Calculated properties

AlIn2ScN4 in Amm2, Hf atom occupying a Sc lattice site, 1 in 4 by HSE06 → theoretical maximum bandgap in the neighbourhood of the Fermi energy 2.093 eV, theoretical E_LUMO − E_HOMO 0.000 eV
TlCs2Sb (100) surface in Imm2, 9.2 Å film by HISS+SOC → ionization energy 2.11 eV
CsAgO in I4/mmm, neutral Cu interstitial, 36-atom cell by HSE06 → theoretical maximum bandgap in the neighbourhood of the Fermi energy 0.972 eV, theoretical E_LUMO − E_HOMO 0.972 eV, total spin magnetic moment of the cell 1 μ_B, largest single-site spin moment (m_max) 0.194 μ_B
Mg3Ga13 in Amm2, Al substituting for Ga (site 3 of 7), 1 in 26 by SOGGA11 (remark: doubtful: it includes the strain energy of another functional's geometry) → ΔE_sub 0.09 eV
SrFeO2Cl in C2/m by LDA+U (remark: not the ground state) → largest single-site spin moment (m_max) 4.217 μ_B
Ni3Te2Se4 (110) surface in C2/m, 10.8 Å film by LDA → E_vac − EF 5.25 eV
BiCo2O6 in P-31m by PET-OMat-S (machine-learned potential) → bulk elastic modulus 123 GPa
InCs2Br2Cl3 in Fmm2 by r2SCAN → heat of formation -1.80 eV per atom
TiInAgS3, (010)-oriented film, about 8 Å thick (on the ordered crystal's own axes), with Li for the outermost In by HSE06 → theoretical direct band gap 0.779 eV
Sr3Cd2P4 in C2/m by PET-OMat-S+D3(BJ) (machine-learned potential) → bulk elastic modulus 53 GPa
Au2Ti (101) surface in I4/mmm, 15.8 Å film by PBEsol → E_vac − EF 5.07 eV
SnO2 in Pnma, neutral H interstitial, 48-atom cell, O-rich by PBEsol → formation energy -0.67 eV
Y2PTe in R-3m, neutral Te vacancy, 28-atom cell, from the pure elements by LDA (remark: doubtful: it includes the strain energy of another functional's geometry) → formation energy 4.13 eV
palmierite-type strontium orthovanadate, Rb atom occupying a Sr lattice site (6-fold site), 1 in 12 by r2SCAN → ΔE_sub 5.77 eV
YInO3 in P63cm, Au substituting for In, 1 in 6 by r²SCAN0 → theoretical maximum bandgap in the neighbourhood of the Fermi energy 3.209 eV, theoretical E_LUMO − E_HOMO 3.209 eV; vs experimental value: undoped YInO3 (P63cm): band gap 3.8 eV (powder, diffuse reflectance edge)
Hf4Se, (100)-oriented film, about 8 Å thick by HSE12s → theoretical electronic band gap 0.00 eV
Pd6Pt2AsP in Cm by HSE06 (remark: doubtful: it includes the strain energy of another functional's geometry) → heat of formation -0.48 eV per atom
MoTi in Pmmn by EAM (force field) → atomic volume 16.6 Å^3/atom
Ba6ScPbO2 in Fm-3m by PBEsol → atomic volume 32.2 Å^3/atom
Pt5Rh (110) surface in P4/mmm, 3.9 Å film by HSE06 (remark: doubtful: it includes the strain energy of another functional's geometry) → surface energy 2.14 J/m²
BiSnAg in F-43m, Hg atom occupying an Ag lattice site, 1 in 8 by TM → DOS near EF (about ±0.4 eV) 0.400 states/eV per atom
ScPt12Sn3 in P4/mmm, neutral Sn vacancy (site 2 of 2), 32-atom cell by PBEsol → DOS near EF (about ±0.4 eV) 0.580 states/eV per atom
TiW4 in I4/m, (110) surface, 10.0 Å film by LDA → DOS near EF (about ±0.2 eV) 0.915 states/eV per atom
Sn3Au2 in R-3c, Pt atom occupying an Au lattice site, 1 in 12 by MACE-MPA-0 (machine-learned potential) → ΔE_sub -0.97 eV
V2Ru3Ir3 in P-6m2, Cu substituting for Ir, 1 in 9 by r2SCAN → ΔE_sub 1.10 eV
ZnY5Mg4 in P4/mmm by SevenNet-0 (machine-learned potential) → arithmetic mean of the Voigt and Reuss shear moduli 15.79 GPa, E_Hill 42.56 GPa, C11 63.41 GPa, C12 38.81 GPa, C13 38.77 GPa, C33 60.21 GPa
SnSc2As in R-3m, Hf atom occupying a Sc lattice site, 1 in 14 by HISS → DOS near EF (about ±0.4 eV) 0.282 states/eV per atom
AlCa2F8 (100) surface in C2/m, 4.4 Å film by LDA (remark: doubtful: the average over energy may be far from the value at the Fermi level itself, and can even change the other way) → DOS near EF (about ±0.2 eV) 0.556 states/eV per atom
TaV2SnS8 in P2/m, In substituting for V (site 2 of 2), 1 in 4 by LDA (remark: doubtful: it includes the strain energy of another functional's geometry) → ΔE_sub 1.80 eV
Ni5Pt4 in I4/mmm by PBEsol → atomic volume 12.6 Å^3/atom
SnMg3SrN4 in Cm by optPBE-vdW (remark: doubtful) → hole conductivity effective mass (directional harmonic mean) 1.185 m_e
PtCu3 in Pm-3m, (311) surface, 4.4 Å film by MEAM (force field) → surface energy 1.63 J/m²